Computed values

[PBE] orthorhombic Fe₂Mn (space group #69), (010) in-plane biaxial strain of -1.6%: longest distance from Fe to its first shell of neighbours = 2.441 Å, strain normal to the (010) plane = 1.297 %
[WC] AuCu3-type LaTl₃: formation energy = -0.40 eV per atom [measured: formation enthalpy -43.27 kcal/mol (AuCu3 type, 298 K, DTA)]
[LDA] zinc-blende GaAs (space group F-43m): Poisson's ratio (Hill average) = 0.245, Vickers hardness (empirical estimate) = 6.908 GPa, longitudinal speed of sound in a polycrystal = 4.994 km/s, transverse speed of sound in a polycrystal = 2.902 km/s, elastic Debye temperature = 341.6 K [measured: Poisson's ratio 0.24, microindentation hardness 721 kgf/mm², or 7.07 GPa (zinc blende, 20 g load, PMT-3 microhardness tester), longitudinal speed of sound 5150 m/s, or 5.15 km/s, transverse speed of sound 3.35 km/s (300 K), Debye temperature 344 K (0 K)]
[PBEsol] Pd3Ni4Ge4Si (space group I4mm), +2% biaxial strain in the (001) plane: volume = 13.8 Å³ per atom
[HSE06@PBE] tetragonal O₆SnSr₂Zr (space group #127): computed band gap = 4.63 eV
[PBE0@PBE] orthorhombic Ge₃Si₅ (space group #35): computed smallest direct gap = 1.493 eV
[EAM (force field)] tetragonal Au (space group #139): volume = 16.9 Å³ per atom [measured: Au (Fm-3m): volume 16.96 Å³/atom (diffraction)]
[PBE] IrCo3Si4 (space group R3), +2% uniaxial strain along [0001]: energy relative to the unstrained cell = 4.180 meV/atom, uniaxial stress, positive in tension = 5.655 GPa
[LDA] HfS₄Sn, sheet: computed band gap = 0.17 eV
[PBEsol] tetragonal Cd₂OS (space group #123): density of states within about 0.2 eV of the Fermi level = 0.016 states/eV per atom
[PBE] tetragonal MnNi₆Pt (space group #123): lattice constant a = 3.611 Å, lattice constant c = 7.245 Å, density = 10.58 g/cm³, mean distance to the nearest neighbour = 2.532 Å, shortest distance from Mn to its first shell of neighbours = 2.525 Å, longest distance from Mn to its first shell of neighbours = 2.554 Å
[SevenNet-l3i5 (machine-learned potential)] rhombohedral C₅Hf₈ (space group #166): bulk modulus = 166 GPa
[WC] tetragonal GdGe₂Ru₂ (space group #139), (001) in-plane biaxial strain of +1%: computed band gap = 0.00 eV
[PBEsol] rhombohedral Ge₃Sn (space group #160), (11-20) plane strained biaxially by +2%, remaining dimensions unchanged: mean distance to the nearest neighbour = 2.543 Å, shortest distance from Sn to its first shell of neighbours = 2.623 Å, longest distance from Sn to its first shell of neighbours = 2.692 Å
[HSE06@PBE] hexagonal CGe (space group #194): computed band gap = 1.42 eV
[GLLB-SC] HfSi5N8 (space group I-4): hole mass (harmonic mean over directions) = 1.734 m_e
[LDA] trigonal ClN₂P (space group #156): density of states within about 0.4 eV of the Fermi level = 0.355 states/eV per atom
[r²SCAN] Ge4P2BrCl, sheet, +6% uniaxial strain in its plane, at right angles to a shortest lattice vector (remark: doubtful): ionization potential = 5.58 eV
[PBEsol] Nb3Ir (space group Pm-3n): density of states within about 0.2 eV of the Fermi level = 0.661 states/eV per atom
[PBEsol] ω-Ti: density of states within about 0.2 eV of the Fermi level = 0.935 states/eV per atom, mean Fermi velocity = 2.155 10⁵ m/s
[GFN1-xTB (tight binding)] ZrSe2, sheet, -1.2% uniaxial strain along a shortest lattice vector: lowest optical phonon at the zone centre (negative if imaginary) = 113.2 cm⁻¹
[PBEsol] cubic perovskite CsCaBr3 (space group Pm-3m): mean electron effective mass = 0.33 electron masses
[PBEsol] monoclinic AsNb₃P₂ (space group #8), Cm-ordered, unlike-pair fraction 25%: density of states within about 0.4 eV of the Fermi level = 0.286 states/eV per atom
[SevenNet-0 (machine-learned potential)] monoclinic Bi₂Rh (space group #14), (001) in-plane biaxial strain of +1.5%: volume = 25.6 Å³ per atom [measured: unstrained Bi2Rh (P21/c): volume 24.14 Å³/atom (diffraction)]